At the r²SCAN level, ordered Sr₁.₅Ca₀.₅CoO₃ (space group Cm) shows a net spin moment of 0.00 μ_B/atom.

According to r²SCAN, WCo₃PtPd₃ (space group P4̄m2) (on the lattice of WCo3PtNi3) has a net spin moment of 0.43 μ_B/atom.

At the GGA-PBE level, dicalcium ruthenate (space group Cmce) (remark: doubtful: the run may have ended in a false, metastable or unconverged electronic or spin state) shows a net spin moment of 0.00 μ_B/atom.

According to GGA-PBEsol, CoZnO₂ (space group P3m1) (P3m1 order with 50% unlike pairs) (remark: doubtful) has a net spin moment of 0.75 μ_B/atom.

According to r2SCAN+D3(BJ), CuSn₃O₄ (space group Fmm2) has a net spin moment of 0.00 μ_B/atom.

At the revPBE level, Ni₃Fe (space group C2/m) (+1% biaxial strain in the (001) plane) shows a net spin moment of 1.19 μ_B/atom. In the lab, unstrained Ni3Fe (Pm-3m) shows a saturation moment per atom of 1.183 μB (magnetic induction).

At the PBE+U level, Mn₆BiO₈ (space group Fm3̄m) shows a net spin moment of 1.80 μ_B/atom.

According to PBE+rVV10L, a sheet of Ti2Cl3Br3 has a net spin moment of 0.25 μ_B/atom.

At the rev-vdW-DF2+U level, CaMnSb₂ (space group I4/mmm) (at 8 GPa) shows a net spin moment of 0.00 μ_B/atom.

At the PBE+D3(BJ) level, VSnS₄ (space group P3̄m1) shows a net spin moment of 0.17 μ_B/atom.

At the WC level, Ni₃Pd (space group Pmm2) shows a net spin moment of 0.57 μ_B/atom. Experimentally, Ni0.75Pd0.25 (alloy, Fm-3m) has a saturation moment per atom of 0.59 μB.

At the PBE+D3(BJ) level, ordered VSe₁.₅Te₀.₅ (space group P3m1) shows a net spin moment of 0.23 μ_B/atom.

According to r²SCAN, V₂PAsS₆ (space group Cm) has a net spin moment of 0.40 μ_B/atom.

According to GGA-PBE, NaMnH₃ (space group Pm3̄m) (-0.75% biaxial strain in the (111) plane) (remark: not the ground state) has a net spin moment of 0.00 μ_B/atom.

At the GGA-PBE level, WCoGe (space group P6̄2m) (on the lattice of WPdGe) shows a net spin moment of 0.46 μ_B/atom.

According to r²SCAN, Mn₃SnN (space group R3̄m) has a net spin moment of 0.00 μ_B/atom. As measured, Mn3SnN (perovskite, Pm-3m) has a saturation moment per atom of 0.396 μB (ferromagnetic, per Mn atom).

At the r²SCAN level, MnFe₂Au (space group Pmm2) (remark: not the ground state) shows a net spin moment of 2.38 μ_B/atom.

At the GGA-PBE level, Ba₂RuSnO₆ (space group C2/m) (on the lattice of Sr2RuSnO6) shows a net spin moment of 0.20 μ_B/atom.

According to GGA-PBE, TiFePd (space group Imma) (on the lattice of ScFePd) (remark: doubtful) has a net spin moment of 0.41 μ_B/atom.

According to WC, Fe₆PtGe (space group P4/mmm) has a net spin moment of 1.80 μ_B/atom.

At the GGA-PBE level, MoFeCuMg (space group P4mm) (on the lattice of MoFeCuIn) shows a net spin moment of 0.44 μ_B/atom.

According to vdW-DF-cx, MnCoB8 (space group P2/m) (+3% biaxial strain in the (001) plane, other dimensions held) has a net spin moment of 0.06 μ_B/atom.

According to PBE+U, Gd₂V₂MoCr₄ (space group P2₁/c) has a net spin moment of 1.12 μ_B/atom.

According to GGA-PBE, RuIr₂NbO₈ (space group Cmm2) (+0.8% uniaxial strain along [001]) has a net spin moment of 0.05 μ_B/atom.

At the PBE+U level, LiNi₃O₂F₆ (space group P2₁/c) shows a net spin moment of 0.58 μ_B/atom.

According to GGA-PBE, Mn2AlSb (space group P21) (-1% uniaxial strain along [001]) has a net spin moment of 1.04 μ_B/atom.

At the r²SCAN level, TaMnRuAl (space group F4̄3m) (-1.5% biaxial strain in the (001) plane) shows a net spin moment of 0.25 μ_B/atom.

At the PBE+U level, Zn₂FeGaO₅ (space group P6₃/mmc) shows a net spin moment of 0.56 μ_B/atom.

According to GGA-PBEsol, Mn4Ir3RhSi4 (space group Pm) (-2.4% uniaxial strain along [010]) has a net spin moment of 1.16 μ_B/atom.

According to r2SCAN+rVV10, an isolated sheet of H₂FeO₂ (+0.5% biaxial strain in its plane) has a net spin moment of 0.80 μ_B/atom.

According to BLYP, Zr₂VRu₃Si₃ (space group Amm2) has a net spin moment of 0.12 μ_B/atom.

At the PBE+U level, Mn3Ni2O7 (space group Cmcm) shows a net spin moment of 1.31 μ_B/atom.